{"compound": "BaSrZrTiO₆", "space_group": "No. 6", "system": "m/n superlattice, m = 1, n = 1", "method": "PBE0", "calculated bandgap energy [eV]": 4.72}
{"compound": "hcp palladium", "space_group": "No. 194", "method": "PBE", "volumetric mass density [g/cc]": 11.49, "average nearest-neighbor distance ⟨dNN⟩ [angstrom]": 2.766, "cell parameter a [angstrom]": 2.766, "cell length c [angstrom]": 4.641, "average distance from Pd to its 12 nearest neighbors [angstrom]": 2.792, "experiment": "Pd (cubic, Fm-3m): density = 12.02 g/cm³ (293 K)"}
{"compound": "Co₃SiGe", "space_group": "No. 156", "system": "m/n superlattice, m = 2, n = 2", "method": "PBEsol", "volumetric mass density [g/cc]": 7.700, "average nearest-neighbor distance ⟨dNN⟩ [angstrom]": 2.280, "cell parameter a [angstrom]": 3.806, "cell length c [angstrom]": 9.541, "average distance from Ge to its 3 nearest neighbors [angstrom]": 2.338, "average distance from Si to its 3 nearest neighbors [angstrom]": 2.276}
{"compound": "antimony telluride (Sb₂Te₃)", "system": "sheet", "method": "PBE+D3(BJ)", "IP [eV]": 4.89}
{"compound": "Re₃Ga", "space_group": "No. 139", "method": "r2SCAN", "electronic density of states near the Fermi level (within about 0.4 eV) [states/eV per atom]": 0.936}
{"compound": "TaV", "space_group": "No. 67", "system": "m/n superlattice, m = 2, n = 2", "method": "PBE", "volume [Å3/atom]": 16.0}
{"compound": "HfZrSO", "space_group": "No. 187", "system": "m/n superlattice, m = 2, n = 2", "method": "PBEsol", "electronic density of states near the Fermi level (within about 0.4 eV) [states/eV per atom]": 0.151}
{"compound": "In₃GaAl₂As₆", "space_group": "No. 115", "method": "r2SCAN", "remark": "doubtful: it includes the strain energy of another functional's geometry", "E_form [eV per atom]": -0.47}
{"compound": "NbSSe", "space_group": "No. 187", "method": "SCAN", "calculated bandgap energy [eV]": 0.00}
{"compound": "WMoSe₂S₂", "space_group": "No. 156", "system": "m/n superlattice, m = 4, n = 4", "method": "PBE+D3(BJ)", "volumetric mass density [g/cc]": 7.497, "average nearest-neighbor distance ⟨dNN⟩ [angstrom]": 2.468, "cell parameter a [angstrom]": 3.212, "cell length c [angstrom]": 24.88, "average distance from S to its 3 nearest neighbors [angstrom]": 2.417, "average distance from Se to its 3 nearest neighbors [angstrom]": 2.520}
{"compound": "cubic SrTiO3", "space_group": "Pm-3m", "method": "LDA", "volume [Å3/atom]": 11.5, "experiment": "volume = 11.91 Å³/atom (diffraction)"}
{"compound": "V₂CP MAX phase", "method": "WC", "electronic density of states near the Fermi level (within about 0.4 eV) [states/eV per atom]": 0.493}
{"compound": "MoWGe₂Si₂", "space_group": "No. 99", "system": "m/n superlattice, m = 1, n = 1", "method": "SevenNet-l3i5 (machine-learned potential)", "volume [Å3/atom]": 14.5}
{"compound": "TaNbAsP", "space_group": "No. 25", "system": "m/n superlattice, m = 1, n = 1", "method": "PBE", "volumetric mass density [g/cc]": 9.389, "average nearest-neighbor distance ⟨dNN⟩ [angstrom]": 2.563, "cell parameter a [angstrom]": 3.381, "lattice constant b [angstrom]": 3.426, "cell length c [angstrom]": 11.60, "average distance from Nb to its 6 nearest neighbors [angstrom]": 2.587}
{"compound": "MoS2", "system": "sheet, two layers, turned 180°, S over S", "method": "PET-OMAD-S+D3(BJ) (machine-learned potential)", "adhesion energy between the two layers [J/m2]": 0.593}
{"compound": "copper(I) iodide (CuI)", "system": "sheet, bilayer, one layer rotated by 180°, I at the hollow site", "method": "PBEsol+D3(BJ)+SOC", "conduction band minimum below the vacuum level [eV]": 2.90}